First-principles data

formula  symmetry  case  functional  remark  result  measured
Nb2W2MoS10  Cm  sheet, 1 layer  rVV10  -  near-Fermi-level density of states (DOS, window half-width ≈ 0.2 eV) 0.388 states/eV per atom  -
LaYLuScO$_6$  R3, no. 146  -  r²SCAN  -  electron effective mass 0.62 m_0  -
R8 germanium  R$\bar{3}$, no. 148  point defect $\mathrm{Al_{Ge}}$ (site 1 of 2), 1 in 32  PET-OMat-S (machine-learned potential)  -  substitution energy E$_{sub}$ 0.14 eV  -
Hf$_2$CrN$_3$  P$\bar{3}$m1, no. 164  point defect $\mathrm{Zr_{Hf}}$, 25% Zr  rSCAN  -  near-Fermi-level density of states (DOS, window half-width ≈ 0.4 eV) 0.292 states/eV per atom; spin polarization ratio near the Fermi energy -10.38 %; M$_{tot}$ per cell 4.407 μ_B; largest atomic spin magnetic moment 2.396 μ_B  -
LaIrSi3  I4mm  -  GGA-PBEsol  -  a-axis length 4.256 angstrom; cell parameter along the c axis 9.817 angstrom; mass per unit volume 7.757 g cm⁻³; average nearest-neighbor distance 2.526 angstrom; minimum nearest-neighbour distance 2.368 angstrom  a = 4.278, c = 9.83 Å (diffraction)
Ru5Rh2  C2/m  (100) surface, 13.2 Å film  GGA-PBEsol  -  near-Fermi-level density of states (DOS, window half-width ≈ 0.2 eV) 1.211 states/eV per atom  -
SiAl$_7$  P4/mmm, no. 123  point defect $\mathrm{V_{Al}}$ (q = 0) (site 1 of 3), 32-atom cell, Si-rich  GGA-PBE  doubtful: it includes the strain energy of another functional's geometry  E$_f$ 0.84 eV  -
diplatinum silicide (Pt$_2$Si)  I4/mmm, no. 139  point defect $\mathrm{Pd_{Pt}}$, 1 in 16  GGA-PBEsol  -  substitution energy E$_{sub}$ 0.08 eV  -
(001) ordered Zr$_{0.5}$Ti$_{0.5}$O$_2$ surface  P2/c, no. 13  5.2 Å film  PET-MAD-S 1.6 (machine-learned potential)  -  surface formation energy 1.21 J m-2  -
HfSn$_3$Si$_2$Ge$_2$O$_{16}$  Pmm2, no. 25  -  vdW-DF-cx  doubtful: it includes the strain energy of another functional's geometry  excess enthalpy over a mechanical mixture of Immm Sn$_2$SiGeO$_8$ and Immm Hf$_2$SiGeO$_8$ 4.917 meV per atom  -
NiZnAl4  I422  Mn substituting for Ni, 1 in 4  r²SCAN  -  near-Fermi-level density of states (DOS, window half-width ≈ 0.4 eV) 0.378 states/eV per atom; spin polarization ratio near the Fermi energy -6.10 %; M$_{tot}$ per cell 2.387 μ_B; largest atomic spin magnetic moment 2.525 μ_B  -
(110) zinc-blende gallium antimonide surface  F$\bar{4}$3m, no. 216  10.8 Å film  GGA-PBEsol  -  VBM depth below vacuum 4.51 eV  ionisation energy = 4.79 eV (single crystal, (110) face, 1x1 surface)